Simulation summary

compound, symmetry, case, experimental value, functional, remark, result
trigonal CsRbHfF6, #156, uniaxial strain ε = +3% along [11-20], -, PBE, -, unit-cell parameter a 6.384 Å; unit-cell parameter c 5.038 Å; crystallographic density Dx 4.679 g/cm³; nearest-neighbor distance averaged over all atoms 2.244 Å; shortest F–neighbor distance in the first coordination shell 2.015 Å; maximum first-shell bond length around fluorine 2.024 Å
TaWS4, -, "sheet, under an in-plane biaxial strain of +4.5%", -, r2SCAN, -, density of states within about 0.2 eV of the Fermi energy 0.311 states/eV per atom; strain energy 64.40 meV/atom; average in-plane stress (tensile positive) 6.785 N/m
tetragonal TaRu2Al, #123, uniaxial strain ε = -0.75% along [100], -, PBE, -, unit-cell parameter c 6.106 Å; crystallographic density Dx 11.54 g/cm³; nearest-neighbor distance averaged over all atoms 2.667 Å; shortest Ru–neighbor distance in the first coordination shell 2.658 Å; maximum first-shell bond length around ruthenium 3.123 Å; ⟨ε⊥⟩ 0.192 %
monoclinic Ag2PdSn, #6, uniaxial strain ε = -3% along [001], -, MACE-MPA-0 (machine-learned potential), -, strain energy 4.424 meV/atom; uniaxial stress σ (positive in tension) -2.783 GPa
tetragonal BaAl4, #139, under biaxial strain of +1.5% in the (001) plane, -, PET-MAD-S 1.6 (machine-learned potential), -, strain energy 2.979 meV/atom; average in-plane stress (tensile positive) 1.334 GPa
cubic Ba2ZnWO6, #225, uniaxial strain ε = -2.4% along [110], -, HSE06@PBE, -, calculated band gap 4.8 eV
monoclinic ordered In0.5Ga1.5O3, #7, -, "In0.5Ga1.5O3 (alloy, monoclinic beta-Ga2O3 type (dominant), C2/m): band gap = 4.55 eV (film)", PBE0@PBE, -, calculated band gap 4.2 eV
orthorhombic Fe2CoPt, #71, -, -, EAM (force field), -, frequency of the lowest Γ-point optical mode (negative values denote imaginary frequencies) 94.00 cm^-1
monoclinic ordered PdSe1.5S0.5, #4, -, -, rev-vdW-DF2, -, cell volume per atom 21 A^3/atom
hexagonal Lu2AlAs3, #187, -, -, PBEsol, -, crystallographic density Dx 7.803 g/cm³; nearest-neighbor distance averaged over all atoms 2.757 Å; unit-cell parameter a 3.866 Å; unit-cell parameter c 9.894 Å; mean bond length between the Lu site and its 6 nearest neighbours 2.809 Å
InGaSe2, P-6m2, -, -, PBE+D3, without LO-TO splitting, ω_max(Γ) 283 cm^-1
orthorhombic ordered Sr0.5Ca0.5RuO3, #38, uniaxial strain ε = -0.8% along [001], -, AM05, -, density of states within about 0.2 eV of the Fermi energy 0.666 states/eV per atom